Computed values

r²SCAN gives hexagonal PrVGe3 (P63/mmc, No. 194) (remark: metallic, and in good metals electrons carry most of the heat) a bulk over shear modulus of 1.42, a longitudinal sound speed of 5.07 km/s, a transverse sound speed of 3.06 km/s, a mean sound speed of 3.38 km/s, a Debye temperature of 374 K and a minimum lattice thermal conductivity of 0.86 W/(m K).
r²SCAN predicts that orthorhombic BaZnGa2Ge (Imm2, No. 44) has a volume of 22.0 Å³ per atom.
When Sr2CaMoO6 (P21/c) is measured, the optical gap is 2.7 eV (at room temperature, from the onset of optical absorption). HSE predicts that orthorhombic Sr2CaMoO6 (Pmmn, No. 59) has a calculated band gap of 3.40 eV.
r²SCAN gives orthorhombic WMo2 (Fmmm, No. 69) a reflectance (450 nm) of 59 %, a reflectance (550 nm) of 58 %, a reflectance (633 nm) of 58 % and a reflectance (650 nm) of 58 %.
r²SCAN gives hexagonal V3AsTe3 (P63/m, No. 176) a bulk over shear modulus of 1.13, a longitudinal sound speed of 3.97 km/s, a transverse sound speed of 2.53 km/s, a mean sound speed of 2.78 km/s, a Debye temperature of 285 K and a minimum lattice thermal conductivity of 0.60 W/(m K).
r²SCAN predicts that tetragonal Ba2CaPd4Sn3 (P-4m2, No. 115) has a wavelength (dip in reflectance) of 500 nm and a reflectance (dip in reflectance) of 33 %.
HSE gives Sr4Ca4Mn7FeO24 (Cm) a sizes of the largest moments within atomic spheres (Fe) of 3.45 μB and a sizes of the largest moments within atomic spheres (Mn) of 2.66 μB.
r2SCAN+rVV10 shifted to the HSE06 gap predicts that monoclinic C11H17NO (C2, No. 5) has a refractive index at long wavelengths of 1.66, an electronic permittivity of 2.75, a refractive index at 589 nm of 1.68, a birefringence at long wavelengths of 0.159, a birefringence at 589 nm of 0.177 and a Abbe number of 36.
r²SCAN predicts that orthorhombic YCuZn4 (Pmma, No. 51) has an absorption of a small sphere in water (400 to 700 nm) of 14 μm²/μm³ and an absorption of a small sphere in water (700 to 1350 nm) of 5.5 μm²/μm³.
r²SCAN gives monoclinic CuCoTe4 (C2/m, No. 12) a plasma frequency of 3.75 eV, a rms Fermi velocity of 5.85 ×10⁵ m/s, a resistivity times mean free path of 22.1 ×10⁻¹⁶ Ω m², a lowest plasma frequency of 2.46 eV, a highest plasma frequency of 4.38 eV and a resistivity times mean free path along best axis of 17.1 ×10⁻¹⁶ Ω m².
r²SCAN predicts that monoclinic La8CoAu2 (C2/m, No. 12) has a sizes of spin moments (with spin-orbit coupling, Co) of 1.58 μB.
r²SCAN predicts that hexagonal RbGa3(SeO3)2F6 (P63mc, No. 186) has a nearest neighbours (Se–O) of 1.70 Å, a nearest neighbours (Ga–O) of 1.88 Å, a nearest neighbours (Ga–F) of 1.93 Å and a nearest neighbours (Rb–O) of 3.11 Å.